Simulation summary

With r2SCAN+rVV10, we obtain for the (60-1) face of monoclinic SbI (C2/m) a surface energy per unit area of 0.15 J m-2. Calculations on a V_O center in monoclinic ZnMg4O5 (C2/m) with the study of a defect in DD-RSH-CAM (with r2SCAN's lattice and size correction) yield a DD-RSH-CAM depth of the anion-vacancy donor level below the CBM of 2.92 eV and a min(ET − EV, EC − ET) for the deepest defect level in DD-RSH-CAM of 3.54 eV. Calculations on hexagonal NaRb2 (P63/mmc) with r2SCAN+rVV10 yield a net magnetization of 0.02 Bohr magnetons per atom. Calculations on NbIr3Au2 (P-3m1) with r2SCAN yield a K0 of 242 GPa. With learned potential, on a structure that it relaxed and DFT didn't, we obtain for the (010) surface of Rb3B4C32 (P2/m) a machine-learning force field (MLFF) adsorption energy ΔE_ads of O at a geometry relaxed only with the MLFF of 2.26 eV. With PBEsol, we obtain for tetragonal Zr3Ca2Ge4 (P41212) a calculated density of 5.69 g/cm³, a ΔE vs. competing phases of 58 meV per atom and an electronic DOS g(EF) of 0.67 per eV per atom. With PBEsol, we obtain for the (11-20) face of hexagonal Y5Ge3C (P63/mcm) a work function Φ of 3.92 eV. With r2SCAN, we obtain for triclinic Mo6La2S9 (P-1) a volume per atom of 20.5 Å^3/atom. With HSE06, we obtain for trigonal Al2Si2O7 (P-31m) a calculated band gap Eg of 7.77 eV. With SCAN, we obtain for orthorhombic Ba4Sb2O (Pcca) a volume per atom of 38.6 Å^3/atom. In experiments on Ba4Sb2O (I4/mmm), the volume is 33.55 Å³/atom (diffraction). With r2SCAN, we obtain for the (100) face of orthorhombic CdCsP (Cmcm) a surface energy per unit area of 0.16 J m-2. Calculations on the (100) face of triclinic Hf7AsO16 (P1) with r2SCAN yield a surface energy per unit area of 1.21 J m-2. With r2SCAN, we obtain for NASICON-type NaSn2P3O12 (R-3) a shear modulus of 47 GPa and a modulus of elasticity of 112 GPa. With r2SCAN, we obtain for half-Heusler YAuSn (F-43m) a volume per atom of 25.0 Å^3/atom. Measurements on YAuSn (P63mc) find a volume of 22.87 Å³/atom (diffraction). With r2SCAN, we obtain for the (100) face of cubic RhSbSe (P213) (remark: on (100), next to Rh and Sb) a DFT-r2SCAN reaction barrier for H2 dissociation starting from the free molecule and clean surface of 0.61 eV, a r²SCAN barrier height ΔE‡ for dissociating adsorbed H2 of 1.11 eV, an energy of the H2 dissociation transition state with the r2SCAN functional of 0.61 eV and a final-state energy for H2 dissociation onto adjacent sites (r2SCAN) of -0.53 eV. With HSE06, we obtain for BaSr2Mg2Cu2As2P2 (P-31m) a calculated lowest direct bandgap of 1.58 eV and a calculated density of 4.49 g/cm³.